Compound  Symmetry  Case  Functional  Remark  Result  lab value
MgO₂Zn  No. 160  biaxially strained by -1.6% in the (0001) plane  PBE  -  energy relative to the unstrained cell 5.144 meV/atom; mean in-plane stress, positive in tension -4.077 GPa  -
PbSe  -  two-dimensional structure, both in-plane lattice constants changed by -2%  MACE-MPA-0 (machine-learned potential)  -  energy relative to the unstrained cell 9.231 meV/atom; mean in-plane stress, positive in tension -1.615 N/m  -
HfN₄VZr₂  No. 99  -  LDA  -  theoretical band gap 0.00 eV  -
C₂GePb₃  No. 119  -  PBEsol  -  theoretical band gap 0.00 eV  -
SnCdSSe  -  sheet, +0.8% biaxial strain in its plane  HSE06  -  theoretical band gap 1.17 eV  -
BaCuP  No. 194  -  PBEsol  -  density of states within about 0.2 eV of the Fermi level 0.152 states/eV per atom  -
AlSb  Pa-3  -  PBEsol  -  density 4.650 g/cm³; mean distance to the nearest neighbour 2.651 Å; lattice constant a 7.518 Å; mean distance from the Sb site to its 4 nearest neighbours 2.692 Å  AlSb (cubic, F-43m): density = 4.26 g/cm³ (298 K)
KTiO3  P4mm  -  r²SCAN+rVV10  -  theoretical band gap 0.00 eV  -
BaPd2PAs  P4mm  +1.5% shear strain between [001] and [100]  PET-OMat-S (machine-learned potential)  -  energy relative to the unstrained cell 0.340 meV/atom; shear stress 0.336 GPa  -
CdK₂P₂Zn  No. 187  -  PBEsol  -  theoretical band gap 0.22 eV  -
AlMoC2  R-3m  at 9 GPa  PBE  -  density of states within about 0.2 eV of the Fermi level 0.378 states/eV per atom; mean Fermi velocity 4.787 10⁵ m/s  -
Cu3Au-type Ir₃Pa  -  -  PET-MAD-S 1.6 (machine-learned potential)  without LO-TO splitting  highest zone-center phonon frequency 161 cm-1  -
Co₄HfSi₄Zr  No. 65  -  PBEsol  -  formation energy -0.86 eV/atom  -
O₆SnSr₂Ti  No. 25  -  LDA  doubtful: it includes the strain energy of another functional's geometry  formation energy -3.04 eV/atom  -
CuInTe₂  No. 12  biaxially strained by -0.5% in the (100) plane  MACE-MPA-0 (machine-learned potential)  -  volume 25.3 Å³/atom  unstrained CuInTe2 (I-42d): volume = 29.33 Å³/atom (diffraction)
CaO₆Sc₂Zr  No. 155  -  MACE-MPA-0 (machine-learned potential)  -  volume 12.6 Å³/atom  -